DFT results

[SevenNet-0 (machine-learned potential)] FePt4Pd4 intermetallic (I4/mmm, no. 139): cell volume per atom = 15 Å3/atom
[DFT (PBEsol)] NaO (sodium peroxide) (Immm, no. 71): cell volume per atom = 13 Å3/atom [measured: NaO (P-62m): volume 12.40 Å³/atom (diffraction)]
[PET-OMAD-S (machine-learned potential)] strontium gold silver germanide SrAu2AgGe (Imm2, no. 44): cell volume per atom = 21 Å3/atom
[DFT (PBEsol)] Ir3Sn (P4/mmm): cell volume per atom = 15 Å3/atom
[MEAM (force field)] PdNi7 intermetallic (R-3m, no. 166): cell volume per atom = 12 Å3/atom
[WC] K2SBrCl5 (I4mm, no. 107): cell volume per atom = 26 Å3/atom
[DFT-LDA] cadmium zinc telluride CdZnTe2 (P3m1, no. 156): cell volume per atom = 30 Å3/atom
[r2SCAN meta-GGA] LaIr2PdAl4 intermetallic (R-3m, no. 166): cell volume per atom = 18 Å3/atom
[r2SCAN meta-GGA] RbTl3La2In2O8 (C2/m, no. 12): cell volume per atom = 17 Å3/atom
[SevenNet-l3i5 (machine-learned potential)] V3Cr2Al (P4/mmm): cell volume per atom = 13 Å3/atom
[r2SCAN meta-GGA] Cu2ZnGeS2Se2 (P1, no. 1): cell volume per atom = 20 Å3/atom
[r2SCAN+D3(BJ)] strontium platinum oxide SrPtO3 (R-3, no. 148): cell volume per atom = 14 Å3/atom
[HSE06 hybrid DFT] BaN3Br (P21/m): cell volume per atom = 21 Å3/atom
[MACE-MPA-0 (machine-learned potential)] Cr3FeCo8 intermetallic (Cm, no. 8): cell volume per atom = 11 Å3/atom
[HSE06 hybrid DFT] Ti3N4 (titanium(IV) nitride) (Pnma, no. 62): cell volume per atom = 10 Å3/atom
[N12] K2MnI2Cl4 (I4/mmm, no. 139): cell volume per atom = 31 Å3/atom
[HSE06 hybrid DFT] K2CdGeSeS3 (Cm, no. 8): cell volume per atom = 26 Å3/atom
[SevenNet-l3i5 (machine-learned potential)] rhodium platinum boride RhPt2B (Pmmn, no. 59): cell volume per atom = 14 Å3/atom
[r2SCAN meta-GGA] AlB2PAs2 (Imm2): cell volume per atom = 16 Å3/atom
[r2SCAN meta-GGA] TiNb3Ni4 intermetallic (I4mm, no. 107): cell volume per atom = 14 Å3/atom
[r2SCAN+D3(BJ)] Zr4NbPd3 intermetallic (P4/mmm, no. 123): cell volume per atom = 19 Å3/atom
[r2SCAN meta-GGA] Ti2Nb2NiCu3 (Pmm2): cell volume per atom = 14 Å3/atom
[PET-OMAD-S (machine-learned potential)] cadmium mercury telluride Cd2HgTe3 (Cmc21, no. 36): cell volume per atom = 34 Å3/atom
[SOGGA] Li2ZnSiSe2Te2 (C2, no. 5): cell volume per atom = 25 Å3/atom
[PET-OMAD-S (machine-learned potential)] Mg3IrCu (Cmcm): cell volume per atom = 16 Å3/atom
[DFT (PBEsol)] Ni3Si4 (C2/m): cell volume per atom = 13 Å3/atom
[TPSS] TiGe2 (titanium digermanide) (Pnma, no. 62): cell volume per atom = 16 Å3/atom [measured: TiGe2 (Fddd): volume 15.97 Å³/atom (diffraction)]
[r2SCAN meta-GGA] Ba3SrCa2Tc2O12 (P-4): cell volume per atom = 14 Å3/atom
[r2SCAN meta-GGA] ScW5 (C2/m): cell volume per atom = 16 Å3/atom
[r2SCAN+SOC] Sc4Pt2CuZn intermetallic (C2/m, no. 12): cell volume per atom = 18 Å3/atom
[r2SCAN meta-GGA] corundum-type titanium(III) oxide: cell volume per atom = 10 Å3/atom [measured: volume 10.53 Å³/atom (diffraction)]
[r2SCAN+SOC] potassium thallium sulfide KTlS (P21/m, no. 11): cell volume per atom = 32 Å3/atom